DFT results

formula	space group	case	method	remark	result	lab value
In2Mn2O7	Fd-3m	ferromagnetic configuration	SCAN	doubtful: it includes the strain energy of another functional's geometry	E_form -2.03 eV atom⁻¹	-
ordered Ge0.25Si0.75	R3m	P = 0.5 GPa	DFT (PBE)	without LO-TO splitting	ω_max(Γ) 485 cm-1	Ge0.25Si0.75 (diamond-type random alloy, Fd-3m): highest zone-centre phonon 502 cm⁻¹ (film, 300 K, Raman scattering)